## Mg₂VO₃ (magnesium vanadium oxide) (C2/m, No. 12)
PET-OMat-S (machine-learned potential) results
remark: doubtful
highest zone-center phonon frequency of the computed cell: 590.4 cm⁻¹

## Hf₄Ag₃PdCu₄ intermetallic (Pmm2, No. 25)
DFT (r2SCAN) results
ρ: 11.74 g/cm3
average nearest-neighbor distance ⟨dNN⟩: 2.745 angstrom

## LiTiIrSn intermetallic (F-43m, No. 216)
optPBE-vdW results
formation energy from the elements: -0.67 eV atom⁻¹

## CsPbSiO₃F (P-6m2, No. 187)
DFT (r2SCAN) results
hole effective mass (harmonic mean over directions): 0.815 mₑ

## Mn₂Co₃Si (manganese cobalt silicide) (P6₃/mmc, No. 194)
DFT-PBEsol results
total magnetic moment per atom: 1.52 μB/atom

## SnSe2 (P21/c)
HSE06+D3 results
calculated lowest direct band-gap energy E_dir: 2.436 eV
experiment: SnSe2 (CdI2 type (C6), P-3m1): smallest direct gap = 1.62 eV (direct transition, optical absorption)

## Ga₂SeS (R3m, No. 160), biaxial ε∥ = -1%, (0001) plane
PET-OMat-S+D3(BJ) (machine-learned potential) results
remark: without LO-TO splitting
highest Γ-point phonon frequency: 335 cm⁻¹
experiment: unstrained GaSe0.5S0.5 (alloy, layered hexagonal, P63/mmc): highest zone-centre phonon = 340 cm⁻¹ (Raman spectroscopy)

## NiAuAg4 (P4/mmm)
DFT (r2SCAN) results
formation energy from the elements: 0.35 eV atom⁻¹

## Y₃Pd₃Al₂Cd intermetallic (Amm2, No. 38)
PET-OMat-S (machine-learned potential) results
arithmetic mean of the Voigt and Reuss shear moduli: 29.19 GPa
Young's modulus (Voigt–Reuss–Hill average): 78.85 GPa
Voigt-Reuss-Hill Poisson ratio ν_VRH: 0.351
longitudinal sound speed in the polycrystalline material: 4.351 km s⁻¹
transverse wave speed cT in a polycrystalline solid: 2.087 km s⁻¹
Debye characteristic temperature from elastic data: 254.4 K

## IrPtCu₂Al₂ intermetallic (Fmm2, No. 42)
vdW-DF-C09 results
near-Fermi-level density of states (DOS, window half-width ≈ 0.2 eV): 0.493 states/eV per atom

## Al₅PSb₄ (I-4, No. 82)
PET-MAD-S 1.6 (machine-learned potential) results
compression modulus: 56 GPa

## Sc3CoRh2Pt6 (C2/m), -1.2% biaxial strain in the (001) plane
DFT-PBEsol results
calculated E_gap: 0.00 eV

## C₆H₁₂N₂S₄ (P-1, No. 2)
rVV10 results
formation energy from the elements: -0.14 eV atom⁻¹

## C₂₂H₁₀Cl₄N₂ (P-1, No. 2), pressurized to 3 GPa
r2SCAN+D3(BJ) results
atomic volume: 10.4 Å³ per atom
experiment: C22H10Cl4N2 (P-1) at ambient pressure: volume = 12.57 Å³/atom (174 K, diffraction)

## CoNi3 (I4/mmm)
r2SCAN-L results
total magnetic moment per atom: 0.93 μB/atom
experiment: CoNi3 (alloy, Fm-3m): saturation moment per atom = 0.9625 μB (magnetic induction)

## IrCo₈ intermetallic (I4/mmm, No. 139), pressurized to 8 GPa
r2SCAN-L results
total magnetic moment per atom: 1.54 μB/atom